First-principles data

| Formula | Space group | System | Theory | Remark | Result | measured |
|---|---|---|---|---|---|---|
| Sr dopant in Al8Ga28N36 | - | - | HSE06 configuration-coordinate curves (equal parabolas), with PBE+U band edges corrected to HSE06 | - | barrier to non-radiative hole capture 0.241 eV | - |
| ordered Mg0.5Zn2.5N2 | C2, no. 5 | - | r2SCAN | - | crystal density 5.97 g/cm³; cohesive energy 2.95 eV/atom | - |
| InP on InAs at −2.2% strain, anion first | - | - | HSE06 with PBE spin-orbit shift and PBE potential alignment | positive if it keeps its carrier in the second material | ΔE_v 0.418 eV; conduction-band discontinuity ΔE_C 0.538 eV | - |
| α-quartz SiO2 with 1 extra N and 1 extra O (charge state −2, configuration 315693) | - | - | r2SCAN | - | energy relative to the starting structure -0.77 eV | - |
| SnSe with Na impurities at 10^17.5 cm⁻³, grown at 480 °C under conditions corresponding to 1 on a scale from anion-poor (0) to anion-rich (1) | - | - | Our DFT code (r2SCAN) | in holes, at the solubility limit | log10 of the doping limit in cm⁻³ 20.35 | - |
| Al3As2P | Cmc2_1, no. 36 | H interstitial | r2SCAN, against HSE06's band edges | - | E_C − E_D 1.53 eV; H_i acceptor level above the VBM 0.96 eV; deepest defect energy level (above the VBM or below the CBM, whichever is closer) 0.96 eV | - |
| D022 HfAl3 | - | - | PBE | - | crystal density 6.21 g/cm³; formation energy ΔE_cp relative to the most competing phases 9 meV atom⁻¹; cohesive energy 4.56 eV/atom; DOS(E_F) 0.31 per eV per atom | - |
| LaCo2Ge2 | I4/mmm, no. 139 | - | PBE | - | volume 17.4 Å³/atom | - |
| Rb2GeTeO6 | P-31c, no. 163 | - | HSE06 | - | computed lowest direct bandgap 4.66 eV | - |
| 0.8 µm of (GeSi)(Si), doped to 1e16 cm⁻³ | - | - | VASP (PBE) | an upper limit | common logarithm of the tunnelling current at the onset of breakdown -20 A/cm² | - |
| brannerite-type ZnV2O6 | C2/m, no. 12 | - | r2SCAN+U | - | computed energy band gap 2.64 eV | band gap = 2.09 eV (powder, diffuse reflectance) |
| Rb2Li3InS4 | Pmc2_1, no. 26 | - | r2SCAN | - | crystal density 3.14 g/cm³; formation energy ΔE_cp relative to the most competing phases 42 meV atom⁻¹; cohesive energy 3.39 eV/atom | - |
| ZrP2 | Pnma | - | r2SCAN+rVV10 | - | volume 16.7 Å³/atom | volume = 16.69 Å³/atom (diffraction) |
| AgCuBr2 | I-42d, no. 122 | - | r2SCAN+rVV10 | - | volume 25.5 Å³/atom | - |
| Ca on H on 3-plane ZnS on Si(110) | - | - | Our DFT code (LDA) | - | n-type SBH 0.435 eV; log₁₀(midgap DOS) 12.51 per eV and cm² | - |
| Lu2MgNiCd | P4mm | - | r2SCAN | - | volume 21.2 Å³/atom | - |